At the DFT-PBE level, rubidium aluminate [Fd3̄m] shows a formation energy per atom of -2.5 eV atom⁻¹.
At the DFT (r2SCAN) level, W2FeB2 [P4/mbm] shows a formation energy per atom of -0.4 eV atom⁻¹.
At the DFT (r2SCAN) level, Re₃NaO₂N₄ [C2/c] shows a formation energy per atom of -0.7 eV atom⁻¹.
According to DFT (r2SCAN), Th₄Mn₂Sb₃N₄ [I4/mmm] has a formation energy per atom of -1.4 eV atom⁻¹.
According to DFT (r2SCAN), MnPdGa₄ intermetallic [P4/nbm] has a formation energy per atom of -0.2 eV atom⁻¹.
According to DFT-PBE, the lanthanum platinum germanide La₅Pt₂Ge [I4/mcm] (spin polarization neglected) has a formation energy per atom of -0.8 eV atom⁻¹.
At the r2SCAN+rVV10 level, CsBiSe2 [C2/c] shows a formation energy per atom of -0.8 eV atom⁻¹.
According to hybrid DFT (HSE06), Ag2HgO2 [P41212] has a formation energy per atom of -0.1 eV atom⁻¹.
At the r2SCAN+rVV10 level, Na3LaBr6 [R3] shows a formation energy per atom of -2.0 eV atom⁻¹.
At the DFT-PBEsol level, the lanthanum gadolinium lead carbide La₄Gd₂Pb₂C [I4/mmm] shows a formation energy per atom of -0.4 eV atom⁻¹.
According to DFT (r2SCAN), zinc tellurite [Pnma] has a formation energy per atom of -1.3 eV atom⁻¹. When ZnTeO3 (Pbca) is measured, the formation enthalpy is -717.4 kJ/mol (crystalline).
At the r2SCAN+U level, the manganese oxide Mn₅O₉ [P2/m] shows a formation energy per atom of -1.8 eV atom⁻¹.
According to r2SCAN+rVV10, Mn₂NiBe intermetallic [P4mm] has a formation energy per atom of -0.1 eV atom⁻¹.
At the DFT (r2SCAN) level, CaCd2Si2 [I4/mmm] shows a formation energy per atom of -0.2 eV atom⁻¹.
At the r2SCAN+rVV10 level, nickel ditelluride [Pa3̄] shows a formation energy per atom of -0.2 eV atom⁻¹. In experiments on NiTe2 (P-3m1), the formation enthalpy is -21 kcal/mol (298 K).
According to DFT (r2SCAN), GdCd₂ intermetallic [P6/mmm] has a formation energy per atom of -0.4 eV atom⁻¹.
According to DFT (r2SCAN), TmTi₃Bi₄ intermetallic [Fmmm] has a formation energy per atom of -0.4 eV atom⁻¹.
At the DFT-PBE level, silica sodalite (SiO₂) shows a formation energy per atom of -2.8 eV atom⁻¹. When SiO2 (phase not stated) is measured, the formation enthalpy is -910.7 kJ/mol (298 K).
At the DFT-PBE level, the copper iron fluoride CuFeF₅ [P2/m] shows a formation energy per atom of -1.9 eV atom⁻¹.
At the DFT (r2SCAN) level, TiTe₂O₆ [P2₁] shows a formation energy per atom of -1.8 eV atom⁻¹.
At the r2SCAN+D4 level, Bi2O2Se [P-3] shows a formation energy per atom of -1.0 eV atom⁻¹. As measured, Bi2O2Se (I4/mmm) has a formation enthalpy of -437.7 kJ/mol (298 K, temperature dependence of measured decomposition pressure).
According to r2SCAN+rVV10, AgMnP2S6 [C2] has a formation energy per atom of -0.4 eV atom⁻¹.
According to DFT (r2SCAN), the radium cerium oxide Ra₂CeO₄ [I4/mmm] has a formation energy per atom of -3.1 eV atom⁻¹.
At the r2SCAN+rVV10 level, CsBaBi intermetallic [F4̄3m] shows a formation energy per atom of -0.8 eV atom⁻¹.